First-principles data

With GGA-PBEsol, we obtain for beta-Si3N4 [No. 176] (3 GPa) an effective mass of electrons of 0.49 m_e. When Si3N4 (amorphous) is measured, the electron mass is 0.5 m_e (film, approximate value).

With LAK, we obtain for FePtNi2 [Cmmm] a magnetic moment of 1.28 μB/atom.

With PET-OMAD-S (machine-learned potential), we obtain for Li3As [No. 221] an incompressibility of 43 GPa.

With HSE, we obtain for TiSnBa2O6 [No. 123] (8 GPa) a computed smallest direct gap of 3.456 eV.

Calculations on Ni2BaPAs [No. 99] (uniaxial strain ε = +0.8% along [110]) with MACE-MPA-0 (machine-learned potential) yield a V/N of 19.4 Å3/atom.

Calculations on NbFePb2O6 [No. 123] with GGA-PBE (remark: not the ground state) yield a unit-cell edge length a of 3.988 Å, a length of lattice vector c of 8.203 Å, a ρ_calc of 8.391 g/cm3 and a ⟨d_NN⟩ of 2.131 Å. As measured, PbNb0.5Fe0.5O3 (alloy, rhombohedral perovskite, R3m) has a density of 8.47 g/cm³ (ceramic, 298 K, X-ray density, X-ray diffraction).

With vdW-DF-cx, we obtain for Pt2VSe4Te2 [No. 164] (4 GPa) an electronic density of states near the Fermi level (within about 0.2 eV) of 0.468 states/eV per atom, a near-E_F spin polarization of 68.21 % and a largest on-site spin moment of 1.686 μB.

With GFN1-xTB (tight binding), we obtain for InN [No. 216] a G_H of 30.68 GPa, an isotropic Young's modulus in the Voigt–Reuss–Hill (VRH) scheme of 81.32 GPa, an energy difference ΔE with respect to the wurtzite phase of -9.37 meV/atom, a Poisson's ratio (Hill) of 0.325, a Vickers hardness H_V from an empirical formula of 4.633 GPa and a polycrystalline P-wave velocity of 4.392 km/s. In the lab, InN (P63mc) shows a nanoindentation hardness of 8.8 GPa (295 K, nanoindentation on the basal faces).

With PET-OMAD-S (machine-learned potential), we obtain for Ag2LaLi [No. 123] (uniaxial strain ε = -0.8% along [110]) a strain energy of 0.083 meV/atom and an applied uniaxial stress (σ > 0 for tension) of -0.143 GPa.

With SevenNet-0+D3(BJ) (machine-learned potential), we obtain for ordered Cs0.5Li0.5BiO3 [No. 155] a formation enthalpy of -1.09 eV/atom.

Calculations on NiCoFe [No. 38] with MACE-MPA-0 (machine-learned potential) (remark: without LO-TO splitting) yield a highest Γ-point phonon frequency of 245 cm-1.

Calculations on ordered In0.5Ga0.5S0.5Se0.5 [No. 160] with MACE-MPA-0+D3(BJ) (machine-learned potential) yield a V/N of 26.2 Å3/atom.

Calculations on cubic BAs ((001) plane strained biaxially by +1%) with GFN1-xTB (tight binding) yield a V/N of 13.2 Å3/atom. In experiments on unstrained BAs (F-43m), the volume is 13.63 Å³/atom (diffraction).

Calculations on LiSbO2 [No. 99] (uniaxial strain ε = -1.6% along [110]) with HSE06@PBE (remark: doubtful: the step to a band edge, which was taken from another method's bands, may not hold here) yield a computed E_gap of 2.16 eV.

Calculations on rhombohedral ScCuO2 with GGA-PBEsol yield a formation enthalpy of -2.41 eV/atom.

With revTPSS, we obtain for SnSi3 [P-4m2] a G_H of 45.92 GPa, an isotropic Young's modulus in the Voigt–Reuss–Hill (VRH) scheme of 114.5 GPa, a second-order elastic constant C11 of 144.2 GPa, a second-order elastic constant C12 of 29.05 GPa, a second-order elastic constant C13 of 52.20 GPa and a second-order elastic constant C33 of 122.2 GPa.

Calculations on NiPdSi2 [No. 11] ((001) plane strained biaxially by -0.75%) with PET-MAD-S 1.6 (machine-learned potential) yield a strain energy of 1.146 meV/atom and a mean in-plane stress σ_∥ (positive = tensile) of -1.842 GPa.

With rev-vdW-DF2, we obtain for GeSe2 [No. 164] a ρ_calc of 5.562 g/cm3, a ⟨d_NN⟩ of 2.590 Å, a unit-cell edge length a of 3.622 Å, a length of lattice vector c of 6.058 Å and an avg. NN distance at the Ge site (6 neighbors) of 2.590 Å. When GeSe2 (layered, α-GeS2 type, P21/c) is measured, the density is 4.39 g/cm³.

With GGA-PBEsol, we obtain for Fe3Mg3As4 [No. 215] (remark: not the ground state) a near-E_F spin polarization of -36.99 % and a largest on-site spin moment of 1.341 μB.

With GGA-PBE, we obtain for Cu3NaO2 [No. 166] a min. optical phonon freq. at Γ (imag. as negative) of 54.43 cm-1.

With r²SCAN, we obtain for TiSi2NbC4 [No. 156] ((0001) plane strained biaxially by -2.4%) an electronic density of states near the Fermi level (within about 0.2 eV) of 0.292 states/eV per atom.

Calculations on cubic InP [No. 216] with DFT-LDA (remark: without LO-TO splitting) yield a highest Γ-point phonon frequency of 307 cm-1. Experiment gives it a highest zone-centre phonon of 308.2 cm⁻¹ (zincblende, 4.2 K, quoted from earlier work).

Calculations on SnPbO3 [No. 155] with GGA-PBE (remark: without LO-TO splitting) yield a highest Γ-point phonon frequency of 568 cm-1.

Calculations on Nb3Zr2CN4 [No. 71] ((001) plane strained biaxially by -2%) with GGA-PBE (remark: doubtful: the k-mesh, or the interpolation on it, may be too coarse) yield an electronic density of states near the Fermi level (within about 0.2 eV) of 0.400 states/eV per atom.

With GGA-PBE, we obtain for In3Ga2N3As2 [Imm2] a ρ_calc of 6.026 g/cm3, a ⟨d_NN⟩ of 2.249 Å, a unit-cell edge length a of 3.653 Å, a b-axis length of 3.809 Å, a length of lattice vector c of 26.77 Å and an avg. NN distance at the N site (4 neighbors) of 2.151 Å.

Calculations on Mn2PBr [No. 160] with rev-vdW-DF2 yield a unit-cell edge length a of 3.472 Å, a length of lattice vector c of 22.26 Å, a ρ_calc of 4.731 g/cm3, a ⟨d_NN⟩ of 2.373 Å, a shortest center-to-vertex distance in the P coordination polyhedron of 2.202 Å and a distance from phosphorus to the furthest atom in its first coordination sphere of 2.202 Å.

With GFN1-xTB (tight binding), we obtain for Al3PAs2 [Imm2] (remark: without LO-TO splitting) a highest Γ-point phonon frequency of 404 cm-1.

Calculations on NbH [No. 139] ((001) plane strained biaxially by -0.75%) with r²SCAN yield a min. optical phonon freq. at Γ (imag. as negative) of 216.9 cm-1.

Calculations on AlH3 [No. 167] ((10-10) plane strained biaxially by -2.25%) with GW (G0W0 from PBE) yield a computed E_gap of 4.80 eV. Measurements on unstrained AlH3 (R-3c) find an optical gap of 3.72 eV (powder, UV-vis diffuse reflectance absorption edge).

Calculations on SnSi11 [No. 5] (using the GeSi11 cell parameters) with DFT-LDA (remark: doubtful: the gap is so narrow that the bands may be inverted) yield an effective mass of electrons of 0.32 m_e.

Calculations on Zn5MgO6 [No. 156] (uniaxial strain ε = -1.5% along [1-100]) with GGA-PBEsol yield a V/N of 11.8 Å3/atom.

Calculations on CdCs4AsP [No. 160] with PET-OMat-S+D3(BJ) (machine-learned potential) yield a second-order elastic constant C44 of 5.93 GPa, a Poisson's ratio (Hill) of 0.287, a polycrystalline P-wave velocity of 2.359 km/s, a transverse wave speed c_T in a polycrystalline solid of 1.288 km/s and a Debye characteristic temperature from elastic data of 119.6 K.